{"formula": "CdCr2TiO6", "sg": "R3", "xc": "r²SCAN", "directionally averaged hole effective mass (harmonic mean) [m_0]": 2.454, "GH [GPa]": 86.85, "VRH Young's modulus [GPa]": 228.2, "elastic stiffness coefficient c11 [GPa]": 346.6, "elastic stiffness coefficient c12 [GPa]": 173.3, "elastic stiffness coefficient c13 [GPa]": 138.0}
{"formula": "LaInCu2Te4", "sg": "No. 10", "case": "at the lattice parameters of YInCu2Te4", "xc": "r²SCAN", "remark": "doubtful: the gap is so narrow that the bands may be crossed or inverted", "theoretical direct gap Eg,dir [eV]": 0.147}
{"formula": "MnFePdNi5", "sg": "Amm2", "xc": "MACE-MPA-0 (machine-learned potential)", "formation energy per atom [eV atom⁻¹]": -0.10}
{"formula": "Hf5SSe5Te4", "sg": "No. 156", "xc": "TM", "N(E) within ~0.4 eV of EF [states/eV per atom]": 0.233}
{"formula": "Ag3NbSeTe3", "sg": "No. 160", "xc": "MACE-MPA-0+D3(BJ) (machine-learned potential)", "GH [GPa]": 12.07, "VRH Young's modulus [GPa]": 31.40, "elastic stiffness coefficient c11 [GPa]": 43.49, "elastic stiffness coefficient c12 [GPa]": 18.85, "elastic stiffness coefficient c13 [GPa]": 18.76, "elastic stiffness coefficient c33 [GPa]": 37.18}
{"formula": "VRe", "sg": "No. 11", "xc": "SOGGA", "theoretical energy gap [eV]": 0.00}
{"formula": "C12H4I4O2S4", "sg": "P-1", "case": "at 1.5 GPa", "xc": "r2SCAN+D3(BJ)", "first-shell H bond distance (max.) [angstrom]": 1.079, "relative volume change [%]": -8.178}
{"formula": "Ca4TiN4", "sg": "No. 2", "case": "ε_[001] = -2%, uniaxial", "xc": "GGA-PBEsol", "volume [Å³/atom]": 15.3, "experiment": "unstrained Ca4TiN4 (P-1): volume = 15.77 Å³/atom (diffraction)"}
{"formula": "V5MoSi2", "sg": "No. 115", "xc": "GGA-PBEsol", "a-axis length [angstrom]": 4.682, "cell length c [angstrom]": 4.727, "density [g/cm^3]": 6.519, "average distance from each atom to its closest neighbor [angstrom]": 2.408}
{"formula": "In4Ga2Se5S", "sg": "No. 156", "case": "+2.4% [1-100] uniaxial strain, lateral dimensions fixed", "xc": "r2SCAN+D3(BJ)", "directionally averaged hole effective mass (harmonic mean) [m_0]": 0.241, "energy relative to the unstrained structure [meV atom⁻¹]": 3.687, "axial stress under uniaxial loading (tensile positive) [GPa]": 1.848}
{"formula": "Zr3W2", "sg": "No. 139", "xc": "MACE-MPA-0 (machine-learned potential)", "volume [Å³/atom]": 19.9}
{"formula": "Ag7Cu", "sg": "No. 225", "xc": "GGA-PBEsol", "N(E) within ~0.2 eV of EF [states/eV per atom]": 0.286, "GH [GPa]": 41.48, "VRH Young's modulus [GPa]": 111.8, "elastic stiffness coefficient c11 [GPa]": 151.9, "elastic stiffness coefficient c12 [GPa]": 107.4, "elastic stiffness coefficient c44 [GPa]": 62.84}